MgCu2SiSe4 (Pmn21), -2.4% uniaxial strain along [010] / HISS+SOC / calculated minimum direct band gap 2.577 eV
GaAuNiLa (R3m, rhombohedral) / DFT (PBEsol) / calculated band gap 0.0 eV
AuCu2In (P4/mmm) / PET-MAD-S 1.6 (machine-learned potential) / cell volume per atom 15 A^3/atom
ordered Cd0.25Hg0.25Zn0.5Se (R3m, rhombohedral) / r2SCAN+D3(BJ)-ATM / cell volume per atom 26 A^3/atom
NbZrO4F (P2221, orthorhombic) / TM / cell volume per atom 13 A^3/atom
ordered PbMgS1.5Se0.5 (Pmm2, orthorhombic) / AM05 / ΔHf -0.7 eV atom⁻¹
HgTe (P42/mnm) / DFT (PBEsol) (remark: without LO-TO splitting) / maximum zone-center phonon frequency (no LO-TO splitting) 139 1/cm [experiment: HgTe (zinc blende, F-43m): highest zone-centre phonon 116 cm⁻¹ (film, 1.5 K, resonant Raman scattering)]
SnRu3Hf2 (P-3m1, trigonal) / DFT (PBEsol) / ΔHf -0.7 eV atom⁻¹
Sn4Fe2RuIrSr2 (C222, orthorhombic) / HSEsol / calculated band gap 0.0 eV
ordered Mg0.375Hg0.625S0.625Te0.375 (P3m1, trigonal) / M06-2X / calculated minimum direct band gap 2.002 eV
ordered Sc0.5In0.25Al0.25N (P4mm, tetragonal) / r2SCAN meta-GGA / cell volume per atom 11 A^3/atom
Mg3N2 (R-3c, rhombohedral), -0.5% uniaxial strain parallel to [0001] / DFT (PBEsol) / softest optical mode frequency at q = 0 (negative if unstable) 221.9 1/cm / mean κ_lat (T = 300 K) 14.84 W/mK / lattice thermal conductivity perpendicular to the c axis at 300 K 14.36 W/mK / c-axis lattice thermal conductivity at 300 K 15.81 W/mK / isotopically pure lattice thermal conductivity κ_pure at 300 K, averaged over x, y and z 15.50 W/mK
ordered Sn0.9Si0.1 (R3m, rhombohedral), under biaxial strain of +3% in the (0001) plane, other dimensions fixed / r2SCAN meta-GGA / calculated band gap 0.0 eV
AlY2Si2 (Immm, orthorhombic) / MS2 / density of states within about 0.2 eV of the Fermi energy 0.448 states/eV per atom
Zr2SnN (R3m), on the lattice of Ti2SnN / HSE12s / calculated band gap 0.0 eV
TaSi4C5 (Cm, monoclinic) / PET-OMat-S (machine-learned potential) / cell volume per atom 11 A^3/atom